{"formula": "calcium aluminum boride CaAl₂B₂₈", "sg": "P1", "xc": "r2SCAN meta-GGA", "r²SCAN energy gap without spin-orbit interaction [eV]": 0.97}
{"formula": "rubidium gold selenide RbAuSe₂", "sg": "Cmcm", "xc": "r²SCAN+rVV10", "atomic volume [Å^3/atom]": 37}
{"formula": "Ti₃NbIr intermetallic", "sg": "P1̄", "xc": "r2SCAN meta-GGA", "real part ε_1 of the complex permittivity for 633 nm light": -1.7, "imaginary part of the dielectric function at 633 nm": 28}
{"formula": "rubidium actinium platinum oxide RbAcPtO₃", "sg": "C2/m", "xc": "r2SCAN meta-GGA", "Bader volume averaged over Rb sites [Å^3]": 24.9, "Bader volume averaged over Pt sites [Å^3]": 19.8, "Bader volume averaged over Ac sites [Å^3]": 21.4, "Bader volume averaged over O sites [Å^3]": 13.9}
{"formula": "Mg(ClO3)2·2H2O", "sg": "P21/c", "xc": "r²SCAN+rVV10", "band gap pressure coefficient [meV/GPa]": -78.7, "theoretical bandgap volume deformation potential α_V [eV]": 1.89, "theoretical derivative of the smallest direct gap with respect to ln V [eV]": 1.70, "hydrostatic bulk modulus [GPa]": 24.1}
{"formula": "SrSb₃Te₆", "sg": "P2₁/m", "xc": "r²SCAN+rVV10", "4d-projected local density of states at the Fermi level per eV per strontium atom": 0.12, "5s-projected local density of states at the Fermi level per eV per antimony atom": 0.15, "5p-projected local density of states at the Fermi level per eV per antimony atom": 0.063, "5s-projected local density of states at the Fermi level per eV per tellurium atom": 0.005, "5p-projected local density of states at the Fermi level per eV per tellurium atom": 0.46}
{"formula": "SrAu₂Sn₂ intermetallic", "sg": "I4/mmm", "xc": "r2SCAN meta-GGA", "real part ε_1 of the complex permittivity for 633 nm light": 6.8, "imaginary part of the dielectric function at 633 nm": 21}
{"formula": "Ge₂P₂S₆", "sg": "P2₁/c", "xc": "r2SCAN meta-GGA", "atomic volume [Å^3/atom]": 23}
{"formula": "strontium mercury neptunium bromide SrHgNpBr₆", "sg": "P312", "xc": "r²SCAN+rVV10", "VBM-referenced center of mass of the occupied Br 4p partial DOS [eV]": -2.95}
{"formula": "cobalt boride Co₂B", "sg": "I4/mcm", "xc": "r2SCAN meta-GGA", "unscreened Drude plasma frequency ħω_p [eV]": 4.32, "minimum Drude plasma frequency over polarization directions [eV]": 3.88, "plasmonic figure of merit −ε′/ε″ at 633 nm": 0.05, "percentage of solar radiation absorbed by an opaque slab [%]": 40, "visible transmittance T_vis at a film thickness of 10 nm [%]": 23, "avg. Im ε_inter for λ from 800 to 2500 nm": 41}
{"formula": "Ba4Pd3", "sg": "R-3m", "xc": "r2SCAN meta-GGA", "5d-projected local density of states at the Fermi level per eV per barium atom": 0.50, "4d-projected local density of states at the Fermi level per eV per palladium atom": 0.065}
{"formula": "rubidium potassium niobium fluoride RbKNbF₆", "sg": "P3̄1c", "xc": "r2SCAN meta-GGA", "formation energy per atom [eV/atom]": -3.2}
{"formula": "cerium cobalt silicide CeCoSi", "sg": "P4/nmm", "xc": "r2SCAN meta-GGA", "average Bader charge of Ce [e]": 1.19, "average Bader charge of Co [e]": -0.56, "average Bader charge of Si [e]": -0.63}
{"formula": "MoCoNi2", "sg": "I-4m2", "xc": "r2SCAN meta-GGA", "atomic volume [Å^3/atom]": 12}
{"formula": "CaSrAs₂O₇", "sg": "P1̄", "xc": "r2SCAN meta-GGA", "atomic volume [Å^3/atom]": 14}
{"formula": "strontium nickel iridium boride SrNiIrB₂", "sg": "I4̄m2", "xc": "r2SCAN meta-GGA", "atomic volume [Å^3/atom]": 15}
{"formula": "YSrSe₂F", "sg": "P4/nmm", "xc": "r2SCAN meta-GGA", "formation energy per atom [eV/atom]": -2.8}
{"formula": "TiRu₄Ga₃ intermetallic", "sg": "I4/mmm", "xc": "r2SCAN meta-GGA", "4p-projected electron count per Ga site in the occupied bands": 2.1, "band center ε_4p − E_F of occupied Ga states [eV]": -3.67}
{"formula": "Mg₂NbIr₂ intermetallic", "sg": "Cmmm", "xc": "r2SCAN meta-GGA", "interband ε_2 at 0.5 eV": 32, "interband ε_2 at 0.75 eV": 26, "interband ε_2 at 1 eV": 22, "interband ε_2 at 1.25 eV": 26, "interband ε_2 at 1.5 eV": 22, "interband ε_2 at 2 eV": 25}
{"formula": "LaPdPt₂ intermetallic", "sg": "P4/mmm", "xc": "r2SCAN meta-GGA", "width of the hyperbolic frequency range [eV]": 0.03, "avg. Im ε_inter for λ from 800 to 2500 nm": 3.8}
{"formula": "Rh₂FeGa intermetallic", "sg": "P4/mmm", "xc": "r2SCAN meta-GGA", "atomic volume [Å^3/atom]": 13}
{"formula": "ScCo₂Sn intermetallic", "sg": "Fm3̄m", "measured": "ordered moment = 0.55 μB (for Co, magnetization at 5 K)", "xc": "r2SCAN meta-GGA", "maximum sphere-projected spin moment [μB]": 1.31}
{"formula": "manganese vanadium selenide Mn₂VSe₆", "sg": "C2/m", "xc": "r²SCAN+rVV10", "3d-projected local density of states at the Fermi level per eV per manganese atom": 0.096, "3d-projected local density of states at the Fermi level per eV per vanadium atom": 1.17, "4p-projected local density of states at the Fermi level per eV per selenium atom": 0.27}
{"formula": "Ge₃VCl₉", "sg": "Cc", "xc": "r²SCAN+U+rVV10", "energy above the hull (EAH) [meV per atom]": 71, "crystallographic density D_x [g/cc]": 2.84}
{"formula": "rubidium tin fluoride RbSnF₃", "sg": "P2₁/c", "case": "Sn-119 Mossbauer data", "xc": "r2SCAN meta-GGA", "mean isomer shift δ with respect to CaSnO₃ or SnO₂ [mm/s]": 3.00}
{"formula": "YbPdZn intermetallic", "sg": "Pnma", "xc": "r2SCAN meta-GGA", "elastic stiffness constant C11 [GPa]": 116, "elastic stiffness constant C12 [GPa]": 60.5, "elastic stiffness constant C13 [GPa]": 54.0, "elastic stiffness constant C22 [GPa]": 106, "elastic stiffness constant C23 [GPa]": 92.5, "elastic stiffness constant C33 [GPa]": 122}
{"formula": "CrRh₃ intermetallic", "sg": "Pmmn", "xc": "r2SCAN meta-GGA", "electric field gradient V_zz at Cr [×10²¹ V/m²]": 0.21, "η_Q(Cr)": 0.73, "Cr quadrupolar coupling constant C_Q (absolute value) [MHz]": 0.759, "highest NQR transition frequency for Cr [MHz]": 0.412}
{"formula": "Tl3Ca2PaS6", "sg": "C2/m", "xc": "r²SCAN+rVV10", "electron effective mass along a direction 17° from [100] [m_0]": 26, "electron effective mass along [010] [m_0]": 28, "effective mass of electrons at an angle of 17° to the normal of the ab plane [m_0]": 33}
{"formula": "GdFeC2", "sg": "Amm2", "xc": "r2SCAN meta-GGA", "2p-projected electron count per C site in the occupied bands": 3.3, "band center ε_2p − E_F of occupied C states [eV]": -5.00}
{"formula": "silver cadmium indium sulfide AgCdInS₃", "sg": "Cm", "xc": "r²SCAN+rVV10", "electron effective mass along [010] [m_0]": 0.13, "electron mass in a direction 30° away from the perpendicular to the b–c plane [m_0]": 0.15, "electron m* at 30° relative to the c axis [m_0]": 0.15}
{"formula": "SrRhAl₆ intermetallic", "sg": "P4/mmm", "xc": "r2SCAN meta-GGA", "color coordinate L*": 76, "CIELAB a*": 2, "CIELAB b*": -2, "chroma C*": 3}
{"formula": "Ti₂FeNi intermetallic", "sg": "P4/mmm", "xc": "r2SCAN meta-GGA", "interband ε_2 at 0.5 eV": 23, "interband ε_2 at 0.75 eV": 21, "interband ε_2 at 1 eV": 24, "interband ε_2 at 1.25 eV": 21, "interband ε_2 at 1.5 eV": 19, "interband ε_2 at 2 eV": 20}